CdI2-type SnSe₂, +4.5% uniaxial strain along [11-20] by revM11 -> theoretical band gap 4.96 eV [expt.: unstrained SnSe2 (P-3m1): band gap = 1.02 eV]
Ru3RhSn8 in P422, -1% biaxial strain in the (100) plane by mTASK -> theoretical band gap 0.00 eV
CuBiOTe in P4/nmm, tetragonal by HSE06 -> theoretical band gap 0.53 eV [expt.: band gap = 0.4 eV (approximate value)]
BiSc₃S₂Te₄ in R3m, rhombohedral by HSE06+D3(BJ) -> theoretical band gap 1.08 eV
Cd₂In₂O₅ in R3m, rhombohedral, on the lattice of Zn2In2O5 by sX-LDA -> theoretical band gap 1.87 eV
NiPbO₃ in R3̄, rhombohedral by HISS (remark: doubtful: it relaxed to a cell whose proportions differ from the given one's by over 8%) -> theoretical band gap 2.36 eV
ordered Cd₀.₄Zn₀.₆O in Cm, monoclinic, +2.4% uniaxial strain along [100] by r2SCAN -> theoretical band gap 0.46 eV [expt.: Cd0.4Zn0.6O (alloy, wurtzite, P63mc): optical gap = 2.95 eV (direct, electrodeposited polycrystalline film, optical transmission)]
CrRu2Sn in R-3m by optB86b-vdW -> theoretical band gap 0.00 eV
ordered ZnS₀.₆Te₀.₄ in C2, monoclinic by HSE06 -> theoretical band gap 2.56 eV
VFeO₃ in R3, rhombohedral by HSE06 (remark: doubtful) -> theoretical band gap 1.90 eV
CuNiGe₃O₈ in Cm, monoclinic by evGW0@r2SCAN -> theoretical band gap 4.31 eV
KO in P6₃/mmc, hexagonal by PBEsol -> theoretical band gap 2.26 eV
La₂Cu₂Zn in Immm, orthorhombic by r2SCAN -> theoretical band gap 0.00 eV
CoAu in P4/nmm, tetragonal by PBEsol+SOC -> theoretical band gap 0.00 eV
SrMgCo₂Si₂ in P3̄m1, trigonal by HSE06 -> theoretical band gap 0.00 eV
SnSi₂Ge₃ in I4̄m2, tetragonal, -1% uniaxial strain along [001] by PBEsol (remark: doubtful: the gap is so narrow that the bands may be crossed or inverted) -> theoretical band gap 0.10 eV
TlOCl in Pmmn, orthorhombic by GW (G0W0@r2SCAN) -> theoretical band gap 1.57 eV
Au₃Cu₂ in Immm, orthorhombic by HSE12 -> theoretical band gap 0.00 eV
MgCu2GeSeTe3 in Cm by r2SCAN50 -> theoretical band gap 3.17 eV
KNaLi2Se2 in P4mm by r2SCAN0 -> theoretical band gap 4.22 eV
Sm₆ZnCu₂Al₃ in Cmmm, orthorhombic by HSE06 -> theoretical band gap 0.00 eV
MgCdZn2Se2S2 in C2 by HISS -> theoretical band gap 3.24 eV
CuS2Cl in C2221 by DD-r2SCANH -> theoretical band gap 1.64 eV
La₂ScCu in P4mm, tetragonal, on the lattice of La2ScAg by LDA -> theoretical band gap 0.00 eV
Ga₂S₃ in Imm2, orthorhombic by LDA -> theoretical band gap 1.26 eV [expt.: Ga2S3 (α, monoclinic, Cc): optical gap = 3.44 eV]
WIr₂ in Cmcm, orthorhombic by HISS -> theoretical band gap 0.00 eV
BaSnO₃ in R3̄, rhombohedral by HSE06 -> theoretical band gap 4.41 eV [expt.: BaSnO3 (cubic perovskite, Pm-3m): band gap = 3.0 eV (indirect, approximate)]
MgLiAgTiSe₄ in I4̄, tetragonal by HSE06 -> theoretical band gap 2.24 eV
CdPb₃Te₄ in Pmm2, orthorhombic, on the lattice of CdHg3Te4 by r2SCAN -> theoretical band gap 0.00 eV
GaAs in P42/mnm, +3.6% biaxial strain in the (001) plane, other dimensions held by GW (G0W0@HSE06) -> theoretical band gap 1.03 eV [expt.: unstrained GaAs (phase not stated): band gap = 1.42 eV (298 K, direct, intrinsic)]
BaOsO3 in Pm-3m, at 12 GPa by HSE06 -> theoretical band gap 0.00 eV [expt.: BaOsO3 (Pm-3m) at ambient pressure: band gap = 0 eV (a metal, no gap)]
NbFeSb in F4̄3m, cubic, -2% biaxial strain in the (001) plane by PBEsol+SOC -> theoretical band gap 0.45 eV [expt.: unstrained NbFeSb (F-43m): band gap = 0.41 eV (room-temperature FTIR reflectance)]